DFT results

- Mn2Pd4InSn [R-3m], spins alternating (10-10) planes: vdW-DF-cx magnetic moment per atom 0.0 μB per atom
- C4H8I4Sn [P-421c], biaxial ε∥ = +0.5%, (110) plane: HSE06+D3 a-axis length 9.522 Å, lattice constant c 7.429 Å, ρ 3.365 g/cm³, average distance from each atom to its closest neighbor 1.396 Å, distance from hydrogen to the closest atom in its first coordination shell 1.087 Å, maximum first-shell bond length around hydrogen 1.088 Å [experiment: unstrained C4H8I4Sn (P-421c): a = 9.402, c = 7.405 Å (298 K, diffraction)]